{"formula": "CuInSe₂ (copper indium selenide)", "sg": "Ima2", "case": "Ima2 ordered phase", "xc": "r²SCAN", "volume [Å³/atom]": 25, "lab value": "CuInSe2 (I-42d): volume = 24.30 Å³/atom (293 K, diffraction)"}
{"formula": "Hg₄MgSe₇Zn₂", "sg": "Imm2", "xc": "r²SCAN", "calculated smallest direct gap [eV]": 0.257}
{"formula": "TaAs2", "sg": "C2/m", "case": "+1% biaxial strain in the (001) plane", "xc": "PET-OMat-S+D3(BJ) (machine-learned potential)", "volume [Å³/atom]": 18}
{"formula": "BaBr₆LaNa", "sg": "P3", "xc": "r2SCAN+D4", "remark": "doubtful", "hole mass (harmonic mean over directions) [m_e]": 1.900}